[mBEEF] B2 NiTi (space group Pm-3m): formation enthalpy = -0.38 eV/atom [lab value: formation enthalpy -62.19 kJ/mol (solution calorimetry in liquid Al)]
[r2SCAN+rVV10] CdLa2MnO6 (cadmium lanthanum manganese oxide) (space group R-3): shear modulus (VRH average) = 43.14 GPa, VRH Young's modulus = 118.7 GPa, elastic stiffness constant C11 = 254.5 GPa, elastic stiffness constant C12 = 134.5 GPa, elastic stiffness constant C13 = 104.0 GPa, elastic stiffness constant C33 = 242.5 GPa
[r²SCAN] TaVSi6C8 (space group Pm), +3% [100] uniaxial strain, lateral dimensions fixed: R(589 nm) = 29.54 %, index of refraction at 589 nm = 3.312, absorption index k at 589 nm = 0.457, index of refraction at 193 nm = 2.964, absorption index k at 193 nm = 1.563
[r²SCAN] Hf2Zr2S7Se (space group P3m1), +2% strain applied along the [0001] axis: conduction-band effective mass = 0.68 m_e
[r2SCAN+rVV10] BaNiCu2 (space group R-3m): mean atomic volume = 20.2 Å³ per atom
[SCAN] LiTaO2 (lithium tantalum oxide) (space group P3m1), ordered, space group P3m1, 38% unlike pairs: average DOS within approximately ±0.4 eV of the Fermi level = 0.252 states/eV per atom
[HSEsol] Sc-Zr-Fe compound Sc4ZrFe5 (space group P4/mmm), under an applied pressure of 4 GPa (remark: doubtful): calculated energy band gap = 0.00 eV
[M06-2X] Zr2PtS6 (space group P-31m), +2% biaxial strain in the (0001) plane, other dimensions held: calculated min. direct gap = 4.467 eV, median energy of optical transitions = 7.778 eV
[r²SCAN] Rh-Ni-Cu-Al compound RhNiCu3Al5 (space group P4mm), under biaxial strain of +1% in the (100) plane: average DOS within approximately ±0.2 eV of the Fermi level = 0.297 states/eV per atom, mean in-plane normal stress in the tension-positive convention = 1.253 GPa
[r2SCAN+rVV10] AlGa3Sn4Te4 (aluminum gallium tin telluride) (space group Pm): formation enthalpy = -0.21 eV/atom
[SCAN] BeTiIrGa (space group F-43m): conduction-band effective mass = 3.25 m_e
[GGA-PBEsol] La4In2O (lanthanum indium oxide) (space group I4/mmm): elastic stiffness constant C33 = 67.13 GPa, elastic stiffness constant C44 = 7.53 GPa, Poisson's ratio (Hill) = 0.360, polycrystalline longitudinal sound velocity = 3.484 km/s, v_t (polycrystal) = 1.631 km/s, Debye temperature from elastic constants = 178.5 K
[OFR2] Ba2NbMoO6 (space group Fm-3m), at 10 GPa (remark: not the ground state): average DOS within approximately ±0.2 eV of the Fermi level = 0.354 states/eV per atom, degree of spin polarisation around E_F = 18.32 %
[rev-vdW-DF2] Ti2Ta2Se7Te (space group Pm): mean atomic volume = 22.4 Å³ per atom
[GGA-PBEsol] TaCo2Ni (space group I-4m2), +1.5% shear strain between [100] and [001]: calculated energy band gap = 0.00 eV
[GGA-PBEsol] Co-Ni-Ru-Al compound Co2NiRuAl4 (space group Pmm2): net magnetic moment μ = 0.03 Bohr magnetons per atom